| Formula | Space group | Functional | Electronic part of the relative permittivity at the r²SCAN level | experiment |
|---|---|---|---|---|
| antiperovskite Li3OBr | Pm-3m | DFT-r2SCAN | 3.35 | - |
| orthorhombic zinc sulphate (ZnSO$_{4}$) | Cmcm, No. 63 | DFT-r2SCAN | 2.91 | - |
| triclinic In$_{2}$K$_{2}$Rb$_{2}$O$_{3}$ | P$\bar{1}$, No. 2 | DFT-r2SCAN | 4.44 | - |
| rhombohedral yttrium oxychloride (YOCl) | R$\bar{3}$m, No. 166 | DFT-r2SCAN | 3.26 | - |
| CsLaO2 | P63/mmc | DFT-r2SCAN | 3.87 | - |
| LiSi5BO12 | P2 | DFT-r2SCAN | 2.02 | - |
| tetragonal RbBr$_{2}$F | P4/mmm, No. 123 | DFT-r2SCAN | 3.32 | - |
| orthorhombic Na$_{7}$B$_{3}$N$_{3}$Cl$_{7}$ | Pmm2, No. 25 | DFT-r2SCAN | 2.54 | - |
| orthorhombic thallium calcium chloride (TlCaCl$_{3}$) | Pnma, No. 62 | DFT-r2SCAN | 3.27 | - |
| rhombohedral ZrGa$_{2}$ZnN$_{4}$ | R3m, No. 160 | DFT-r2SCAN | 6.82 | - |
| tetragonal Sn$_{2}$ThO$_{4}$ | I4/mmm, No. 139 | DFT-r2SCAN | 6.30 | - |
| MgAl2Se2S2 | R-3m | DFT-r2SCAN | 6.08 | - |
| orthorhombic SrSbF$_{5}$ | Pbcm, No. 57 | DFT-r2SCAN | 2.53 | - |
| monoclinic Al$_{2}$YLaO$_{6}$ | P2$_{1}$/m, No. 11 | DFT-r2SCAN | 4.12 | - |
| trigonal Bi$_{2}$Mg$_{2}$Ba | P$\bar{3}$m1, No. 164 | DFT-r2SCAN | 10.51 | - |
| tetragonal Li$_{2}$CsF$_{3}$ | P4/mmm, No. 123 | DFT-r2SCAN | 2.23 | - |
| monoclinic magnesium dimolybdate (MgMo$_{2}$O$_{7}$) | P2$_{1}$, No. 4 | DFT-r2SCAN | 2.81 | - |
| zinc aluminate spinel | Fd$\bar{3}$m, No. 227 | DFT-r2SCAN | 3.22 | - |
| tetragonal lutetium tantalate (LuTaO$_{4}$) | I4$_{1}$/a, No. 88 | DFT-r2SCAN | 4.37 | LuTaO4 (M'-type fergusonite, P2/a, P2/c): electronic permittivity = 4.18 (ceramic, 300 K, infrared reflectivity fit) |
| tetragonal CuLiTe | P4/nmm, No. 129 | DFT-r2SCAN | 8.78 | - |
| cubic potassium iodide (KI) | Pm$\bar{3}$m, No. 221 | DFT-r2SCAN | 3.13 | KI (NaCl type, Fm-3m): electronic permittivity = 2.69 |
| cubic dilithium tetrachlorozincate (Li$_{2}$ZnCl$_{4}$) | Fd$\bar{3}$m, No. 227 | DFT-r2SCAN | 2.97 | - |
| zinc-blende ZnS | F$\bar{4}$3m, No. 216 | DFT-r2SCAN | 5.43 | electronic permittivity = 5.1 (zinc blende) |
| elpasolite cesium sodium bismuth chloride | - | DFT-r2SCAN | 2.97 | - |